Calculated properties

In₃NAs₂ (P3m1), +3% [0001] uniaxial strain, lateral dimensions fixed by HSE06 hybrid DFT -> theoretical band gap Eg 0.00 eV
ordered NbAs₀.₅P₀.₅ (Pc), [100], [010] shear strain component = +3.6% by HSE06 hybrid DFT -> theoretical band gap Eg 0.00 eV
AlH3 (R-3c) by r2SCAN meta-GGA -> theoretical band gap Eg 3.07 eV [lab value: optical gap 3.72 eV (powder, UV-vis diffuse reflectance absorption edge)]
NiPSe (P3m1) by MS2 -> theoretical band gap Eg 0.00 eV
MnPbF₆ (P1̄), constrained to the MnSnF₆ lattice by r2SCAN meta-GGA -> theoretical band gap Eg 2.96 eV
magnesium telluride (R3m), under biaxial strain of +1% in the (0001) plane by HSE06 hybrid DFT -> theoretical band gap Eg 3.14 eV [lab value: unstrained MgTe (phase not stated): band gap 3.49 eV]
Sr2MgBN3 (P4/mmm) by GGA-PBEsol -> theoretical band gap Eg 0.65 eV
B2 CoGa (Pm-3m) by optB88-vdW -> theoretical band gap Eg 0.00 eV